formula & symmetry & method & V/N [Å³/atom] & lab value \\
\hline
VO(AsO4) (vanadyl arsenate) & Cc, #9 & DFT (r2SCAN) & 12 & VO(AsO4) (P21/c): volume 11.92 Å³/atom (298 K, diffraction) \\
NaNiAl3Cl12 & P21/c & r2SCAN+U+rVV10 & 26 & - \\